When Zn3Bi2S2Cl8 (space group C2/m, #12) is calculated with DFT-PBEsol, the cell volume per atom is 23.4 Å3/atom.

In experiments on Au3Cu (Pm-3m), the volume is 15.58 Å³/atom (diffraction). We ran DFT-PBEsol on Au3Cu (space group Pm-3m) and found that its cell volume per atom is 15.7 Å3/atom.

When TiVO4 (space group Cm, #8) is calculated with PET-OMat-S (machine-learned potential), the cell volume per atom is 12.2 Å3/atom.

When ordered Sn0.125Si0.875 (space group I-42m, #121) is calculated with DFT-PBE, the cell volume per atom is 22.0 Å3/atom.

Experiment gives LaTiO3 (Pm-3m) a volume of 12.05 Å³/atom (diffraction). We ran DFT-PBEsol on lanthanum titanium trioxide (space group P3m1, #156) and found that its cell volume per atom is 12.8 Å3/atom.

We ran PET-OMat-S (machine-learned potential) on ordered Cd0.25Zn0.75S (space group P3m1, #156) and found that its cell volume per atom is 21.6 Å3/atom.

We ran r²SCAN+D3(BJ) on In3TeSeS (space group Cm) (at 4.5 GPa) and found that its cell volume per atom is 27.3 Å3/atom.

We ran DFT-r2SCAN on NbZr2O6 (space group P-3m1, #164) (+3.6% equibiaxial strain in (0001)) and found that its cell volume per atom is 11.0 Å3/atom.